{"compound": "USb2O6", "space_group": "C2/m", "lab value": "volume = 14.96 Å³/atom (diffraction)", "method": "r2SCAN+D4", "volume [Å³/atom]": 14.9}
{"compound": "AlBa2CaGaP4", "space_group": "Cm", "method": "PET-OMat-S+D3(BJ) (machine-learned potential)", "volume [Å³/atom]": 24.3}
{"compound": "In2Ga2Te5S", "space_group": "Cm", "method": "r2SCAN+D3(BJ)", "volume [Å³/atom]": 30.6}
{"compound": "AuNi3PtSc", "space_group": "R3m", "method": "r2SCAN+rVV10", "volume [Å³/atom]": 13.8}
{"compound": "AgAuBi2Cs4", "space_group": "C2/m", "method": "DFT (PBEsol)", "volume [Å³/atom]": 42.1}
{"compound": "Ni3Ti", "space_group": "P6_3/mmc", "method": "DFT (PBEsol)", "volume [Å³/atom]": 11.3}
{"compound": "OSc4", "space_group": "Cmce", "method": "DFT (PBEsol)", "volume [Å³/atom]": 18.6}
{"compound": "Ir2RuY4", "space_group": "R-3m", "method": "DFT (r2SCAN)", "volume [Å³/atom]": 22.3}
{"compound": "CoFeNi8", "space_group": "P4/m", "method": "hybrid DFT (HSE06)", "volume [Å³/atom]": 11.3}
{"compound": "Cu2GeSTe2", "space_group": "Cm", "method": "DFT (r2SCAN)", "volume [Å³/atom]": 23.8}
{"compound": "Ni5U", "space_group": "F-43m", "method": "MACE-MPA-0 (machine-learned potential)", "volume [Å³/atom]": 13.0}
{"compound": "CoMnRhZn", "space_group": "F-43m", "method": "DFT (PBEsol)", "volume [Å³/atom]": 12.1}
{"compound": "Pt5Se3S", "space_group": "P1", "method": "DFT (r2SCAN)", "volume [Å³/atom]": 18.3}
{"compound": "AsBiNi4Sb2Zr3", "space_group": "I222", "method": "SevenNet-0 (machine-learned potential)", "volume [Å³/atom]": 20.3}
{"compound": "AsSe2", "space_group": "C2", "method": "r2SCAN+D3(BJ)", "volume [Å³/atom]": 26.5}
{"compound": "MgPb2S3", "space_group": "P-3m1", "method": "DFT (r2SCAN)", "volume [Å³/atom]": 23.6}
{"compound": "Hf2AlN", "space_group": "R-3m", "method": "DFT (r2SCAN)", "volume [Å³/atom]": 15.7}
{"compound": "CaZnSn", "space_group": "Pnma", "lab value": "CaZnSn (P63mc): volume = 23.86 Å³/atom (diffraction)", "method": "DFT (r2SCAN)", "volume [Å³/atom]": 23.7}
{"compound": "ordered Ga0.25In0.75P0.75As0.25", "space_group": "Pm", "method": "MACE-MPA-0+D3(BJ) (machine-learned potential)", "volume [Å³/atom]": 25.1}
{"compound": "Al2BaO4", "space_group": "C2", "lab value": "Al2BaO4 (P6322): volume = 14.82 Å³/atom (diffraction)", "method": "GAM", "volume [Å³/atom]": 15.4}
{"compound": "AgCoCs2I6", "space_group": "P-3m1", "method": "SevenNet-l3i5+D3(BJ) (machine-learned potential)", "volume [Å³/atom]": 38.1}
{"compound": "Al4CuNi", "space_group": "P-3m1", "method": "MACE-MPA-0 (machine-learned potential)", "volume [Å³/atom]": 14.3}
{"compound": "CaCu2Al", "space_group": "P63/mmc", "method": "r2SCAN+D3(BJ)-ATM", "volume [Å³/atom]": 18.8}
{"compound": "half-Heusler BiNiZr", "method": "DFT (r2SCAN)", "volume [Å³/atom]": 20.3}